Within MACE-MPA-0+D3(BJ) (machine-learned potential), Ba<sub>2</sub>MgSeO<sub>6</sub> (space group Fm-3m, cubic) is found to have a cell volume per atom of 12.8 Å^3/atom.
Pt2Au (space group I4/mmm) was studied in PET-MAD-S 1.6 (machine-learned potential), where its cell volume per atom equals 16.1 Å^3/atom.
ZrCoZn (space group Cmcm) (+0.8% uniaxial strain along [001]) was studied in PBEsol, where its cell volume per atom equals 14.9 Å^3/atom.
Within PBEsol, Sc<sub>4</sub>BiAs<sub>2</sub>Te (space group Cmmm, orthorhombic) is found to have a cell volume per atom of 22.6 Å^3/atom.
Zn2PtO4 (space group Cmmm) was studied in rMS-RPBEl, where its cell volume per atom equals 11.8 Å^3/atom.
Within PBEsol, In2Al2P3Sb (space group Amm2) is found to have a cell volume per atom of 24.8 Å^3/atom.
Within PBEsol, Tl<sub>2</sub>HSeBr (space group P2<sub>1</sub>/m, monoclinic) is found to have a cell volume per atom of 26.3 Å^3/atom.
hexagonal InGaO<sub>3</sub> (under biaxial strain of +1.6% in the (11-20) plane) was studied in PBEsol, where its cell volume per atom equals 11.8 Å^3/atom. In experiments on unstrained InGaO3 (P63/mmc), the volume is 11.42 Å³/atom (diffraction).